Calculated properties

Formula & Space group & System & Functional & Remark & Result & observed \\
\hline
FeCo6Pd & P3m1 & (11-20) surface, 6.3 Å film & PET-OMat-S (machine-learned potential) & - & surface energy 2.21 J/m2 & - \\
Pd7Cu4Ga & P-3m1 & - & r²SCAN+rVV10 & - & density of states within about 0.4 eV of the Fermi level 0.547 states/eV per atom & - \\
copper(II) hexafluorozirconate & C2/m, no. 12 & - & CHGNet 0.3.0+D3(BJ) (machine-learned potential) & - & volume 15.8 Å³/atom & - \\
Pt2Ni3Sn4 intermetallic & P3m1, no. 156 & neutral Sn_{Pt} (8-fold site), supercell of 36 atoms & HISS & - & density of states within about 0.4 eV of the Fermi level 0.321 states/eV per atom & - \\
beta′-molybdic oxide & - & - & r²SCAN+rVV10 & - & computed widest gap near the Fermi level 1.935 eV; computed gap between filled and empty levels 1.935 eV & MoO3 (orthorhombic alpha-MoO3, Pnma): band gap 3.2 eV \\
yttrium orthoniobate & I4_1/amd, no. 141 & - & r2SCAN & - & electron effective mass 1.03 m_e & - \\
Co2Si3 & P-3m1 & (0001) surface, 18.5 Å film & r2SCAN & - & magnetic moment 0.07 μB/atom & - \\
strontium platinum hydride (Sr2PtH4) & I4/mmm, no. 139 & Ag_{Pt}, 1 out of 5 & PBEsol & - & substitution energy 1.41 eV & - \\
Nb2V3Fe intermetallic & R-3m, no. 166 & Co_{Fe}, 1 out of 4 & SCAN+rVV10 & - & density of states within about 0.4 eV of the Fermi level 1.022 states/eV per atom & - \\
strontium hafnium sulfide (Sr2HfS4) & Pbam, no. 55 & (1 0 0) facet, film thickness 18.2 Å & optPBE-vdW & - & ionization potential 5.36 eV & - \\
La3Pd2CuIn3 intermetallic & P-62m, no. 189 & (10-10) facet, film thickness 6.6 Å & r2SCAN & - & surface energy 1.13 J/m2 & - \\
hafnium tungsten iridium oxide (Hf2WIrO8) & Cmmm, no. 65 & neutral V_{O} (next to 2 Hf and 1 Ir), supercell of 24 atoms & r²SCAN+D3(BJ)-ATM & - & net spin moment of the cell 2 μB; largest spin moment on one atom 0.506 μB & - \\
GeSi8C (11-20) surface & R3m, no. 160 & film thickness 7.4 Å & PBEsol & - & density of states within about 0.2 eV of the Fermi level 0.256 states/eV per atom & - \\
YGa4Al intermetallic & Pmma, no. 51 & neutral Al_{i}, supercell of 48 atoms & PBEsol & - & density of states within about 0.4 eV of the Fermi level 0.358 states/eV per atom & - \\
titanium zirconium molybdenum carbide (Ti2ZrMoC4) & R3m, no. 160 & (11-20) facet, film thickness 4.7 Å & r2SCAN & - & density of states within about 0.2 eV of the Fermi level 0.470 states/eV per atom & - \\
CaNi2Cu4 intermetallic & I4/mmm, no. 139 & (1 0 1) facet, film thickness 7.6 Å & r2SCAN & - & surface energy 1.73 J/m2 & - \\
Sr2CoNbO6 & Fm-3m & neutral O interstitial, 40-atom cell & HSE06 & - & computed widest gap near the Fermi level 3.391 eV; computed gap between filled and empty levels 3.391 eV & - \\
titanium vanadium nitride (TiVN) & P4/nmm, no. 129 & (1 0 0) facet, film thickness 7.5 Å & PBEsol & - & work function 3.51 eV & - \\
ordered BiPTe0.5S0.5 & Pmn2_1, no. 31 & - & BEEF-vdW & doubtful: it includes the strain energy of another functional's geometry & energy of mixing from BiPTe and BiPS in the Pnma structure 16.38 meV/atom & - \\
Te2As2S & R-3m, no. 166 & two-dimensional structure, layer count 3 & HSE12s & - & electron effective mass 0.09 m_e & - \\
ScTiGe4 & - & (010) film, about 9 Å thick (on the ordered crystal's own axes), with La for the outermost Sc & PBEsol & - & density of states within about 0.2 eV of the Fermi level 0.576 states/eV per atom; spin polarisation near the Fermi level -2.56 %; largest spin moment on one atom 0.081 μB & - \\
titanium oxide (Ti5O) & C2/c, no. 15 & - & PBEsol & - & density of states within about 0.4 eV of the Fermi level 0.864 states/eV per atom & - \\
La4B2O5 & C2/m, no. 12 & - & SevenNet-l3i5 (machine-learned potential) & - & bulk modulus 108 GPa & - \\
ordered Cu2ZnSnSe0.5S3.5 & Cc, no. 9 & well-separated dopants & PBEsol+D3(BJ) & doubtful & computed widest gap near the Fermi level 0.336 eV & - \\
Pt5NiCu4 intermetallic & P4/mmm, no. 123 & (1 1 0) facet, film thickness 5.8 Å & PBEsol & - & spin polarisation near the Fermi level -27.07 %; largest spin moment on one atom 0.885 μB & - \\
strontium lead telluride (SrPb2Te3) & P-3m1, no. 164 & (10-10) facet, film thickness 11.9 Å & MACE-MPA-0 (machine-learned potential) & - & surface energy 0.37 J/m2 & - \\
Au4InGa2 intermetallic & R-3m, no. 166 & (10-11) facet, film thickness 3.6 Å & HSE06 & - & computed band gap 0.00 eV & - \\
Zn7S6Se & Imm2, no. 44 & neutral Se_{S} (site 2 of 3), 28-atom supercell, referenced to the pure elements & PET-MAD-S 1.6 (machine-learned potential) & - & formation energy 0.36 eV & - \\
Ga2Si2O7 & P21/c & - & HSE06 & - & lattice constant a 4.745 Å; lattice constant b 9.423 Å; lattice constant c 5.562 Å & - \\
ordered W0.25Mo0.75Se1.75Te0.25 & P3m1, no. 156 & Bi_{W}, 1 out of 4 & r²SCAN+D3(BJ) & - & substitution energy 5.14 eV & - \\
potassium aurate(III) & Cmcm, no. 63 & (1 0 0) facet, film thickness 8.7 Å & r2SCAN & - & ionization potential 3.82 eV & - \\
rubidium technetium fluoride (RbTcF6) & R-3m, no. 166 & - & r2SCAN & doubtful: the average over energy may be far from the value at the Fermi level itself, and can even change the other way & density of states within about 0.4 eV of the Fermi level 1.037 states/eV per atom & - \\